Computed values

We ran DFT (PBE) on the (112̄0) facet of scandium sesquioxide [R3̄, no. 148] (thickness t = 8.1 Å) and found that its ionization energy is 6.20 eV.

We ran DFT (PBEsol) on the (11-20) surface of CdZnS2 [P3m1] (5.9 Å film) and found that its ionization energy is 6.11 eV.

We ran HSE06@PBE on the (112̄0) facet of Na₂PtC₂ [P3̄m1, no. 164] (thickness t = 9.1 Å) and found that its ionization energy is 4.09 eV.

When the (010) facet of HfSnO₄ [Cmmm, no. 65] (thickness t = 13.8 Å) is calculated with DFT (PBE), the ionization energy is 7.29 eV.

We ran WC on the (001) surface of rock-salt SnTe [Fm-3m] (12.6 Å film) and found that its ionization energy is 4.06 eV.

Experimentally, the (110) surface of ZnS (F-43m) has an ionisation energy of 7.5 eV ((110) face, photoemission). When the (110) surface of zinc-blende ZnS [F-43m] (11.6 Å film) is calculated with DFT-LDA, the ionization energy is 6.24 eV.

When the (112̄0) facet of Pb₂SSe [R3̄m, no. 166] (thickness t = 4.3 Å) is calculated with DFT (PBE), the ionization energy is 4.82 eV.

We ran PBE+D3(BJ) on an ultrathin sheet of 3R-molybdenum(IV) selenide [R3m, no. 160] (2L) (remark: doubtful) and found that its ionization energy is 4.98 eV.

We ran DFT (PBE) on the (112̄0) facet of scandium orthoaluminate [R3c, no. 161] (thickness t = 10.1 Å) and found that its ionization energy is 6.76 eV.

We ran HSEsol on a sheet of BiSb3Te6 [Cm] (1 layer) and found that its ionization energy is 5.35 eV.

When the (010) facet of thenardite (disodium sulfate) [Fddd, no. 70] (thickness t = 7.3 Å) is calculated with HSE03, the ionization energy is 7.46 eV.

In experiments on CaF2 (Fm-3m), the ionisation energy is 11.96 eV (printed as work function, counted from valence band top). When the (111) facet of calcium difluoride [Fm3̄m, no. 225] (thickness t = 9.6 Å) is calculated with WC, the ionization energy is 8.05 eV.